Calculated properties

With PBEsol, we obtain for a neutral S vacancy (next to 3 Sn) in SnTiS₄ (No. 164) (24-atom cell, from the pure elements) (remark: doubtful: it includes the strain energy of another functional's geometry) a formation energy E_f of 1.6 eV. With r2SCAN0, we obtain for the (11-20) surface of wurtzite InN (P63mc) (7.2 Å film) a calculated E_g^dir of 2.161 eV. As measured, bulk InN (wurtzite, P63mc) has a band gap of 0.69 eV (298 K). Calculations on ZnTe (F-43m) with Stillinger-Weber (force field) yield a polycrystalline longitudinal elastic wave velocity v_l of 3.712 km/s, a shear sound speed (polycrystalline) of 1.882 km/s and a Debye temperature from elastic constants of 205.8 K. Measurements on it find a longitudinal speed of sound of 3.8 km/s (298 K) and a Debye temperature of 225.3 K (from elastic constants, ultrasonic elastic constants at low temperature). Calculations on Sc₄YN₅ (No. 139) with LDA yield an electronic DOS in a window of about ±0.4 eV centered on the Fermi energy of 0.043 states/eV per atom. Calculations on a Sb substitutional on Ge (site 1 of 2) in Si₃CGe₂ (No. 156) (1 in 8) with PBE yield an electronic DOS in a window of about ±0.4 eV centered on the Fermi energy of 0.173 states/eV per atom. With PBE, we obtain for the NaCl-type aluminium arsenide (001) surface (13.1 Å film) an electronic DOS in a window of about ±0.2 eV centered on the Fermi energy of 0.390 states/eV per atom. With rev-vdW-DF2, we obtain for a nanosheet of ordered Sn₀.₅Ge₀.₅Se₀.₅Te₀.₅ (No. 6) (1 layer) a mean nearest-neighbour distance of 2.729 Å, a height difference Δz between the highest and lowest atoms of 8.738 Å, a lattice parameter along the a axis of 4.197 Å and a unit cell dimension b of 4.594 Å. Calculations on the (001) surface of tetragonal WSi2 (I4/mmm) (15.6 Å film) with PBE (remark: doubtful: it includes the strain energy of another functional's geometry) yield a γ_surf of 2.5 J m-2. Calculations on Cd substituting for Re in ReRu3 (P63/mmc) (1 in 6) with rev-vdW-DF2 yield an electronic DOS in a window of about ±0.4 eV centered on the Fermi energy of 0.889 states/eV per atom. Calculations on Sn₃Si₅Ge₄ (No. 157) with GFN1-xTB (tight binding) yield a polycrystalline longitudinal elastic wave velocity v_l of 4.869 km/s, a shear sound speed (polycrystalline) of 2.441 km/s and a Debye temperature from elastic constants of 277.7 K. Calculations on a Zn substitutional on Ga in GaAuTe₂ (No. 156) (25% Zn) with PBE yield an electronic DOS in a window of about ±0.4 eV centered on the Fermi energy of 0.254 states/eV per atom. With PBE, we obtain for the (100) surface of RuNi (C2/m) (8.3 Å film) (remark: doubtful: it includes the strain energy of another functional's geometry) a γ_surf of 2.4 J m-2.